Task: estimate the MACE-MPA-0 (machine-learned potential) result for Nb$_{4}$Zn$_{3}$Al$_{6}$Si$_{3}$ (Pmm2, no. 25) ((010)-plane biaxial strain: -1%).
Answer: strain energy 2.257 meV/atom and direction-averaged in-plane stress σ$_{ip}$ (positive for tension) -2.445 GPa

Task: estimate the r2SCAN+D4 result for MgAg$_{2}$ (Cmcm, no. 63).
Answer: volume per atom 17.4 Å3/atom

Task: estimate the r2SCAN result for zinc-blende SiGe (+1% equibiaxial strain in (001), other strain components zero) (remark: without LO-TO splitting).
Answer: maximum zone-center phonon frequency (no LO-TO splitting) 407 1/cm
When Si0.5Ge0.5 (diamond-type random alloy, Fd-3m) is measured, the highest zone-centre phonon is 490 cm⁻¹ (film, 300 K, Raman scattering).

Task: estimate the MACE-MPA-0 (machine-learned potential) result for CdSn3O4 (P4/mmm) (remark: without LO-TO splitting).
Answer: maximum zone-center phonon frequency (no LO-TO splitting) 331 1/cm

Task: estimate the PBE result for BaPbO2 (P4/mmm).
Answer: stiffness matrix element C13 47.02 GPa, stiffness matrix element C33 145.6 GPa and stiffness matrix element C44 35.20 GPa

Q: What does LDA give for InSbAl$_{2}$As$_{4}$ (Pm, no. 6)?
A: The mass per unit volume is 4.814 g cm⁻³, the average nearest-neighbour interatomic distance is 2.492 Å, the lattice parameter a is 6.163 Å, the unit-cell parameter b is 4.087 Å, the unit cell dimension c is 8.158 Å and the lattice angle β of the conventional cell is 97.74 °.

Q: What does SevenNet-l3i5 (machine-learned potential) give for PbSrCuO$_{3}$ (Imm2, no. 44)?
A: The volume per atom is 15.2 Å3/atom.

Q: What does rigid-ion Morse (force field) give for Ba$_{2}$TiSnO$_{6}$ (P4/mmm, no. 123) ((001)-plane biaxial strain: +0.5%)?
A: The strain energy is 0.522 meV/atom and the direction-averaged in-plane stress σ$_{ip}$ (positive for tension) is 1.239 GPa.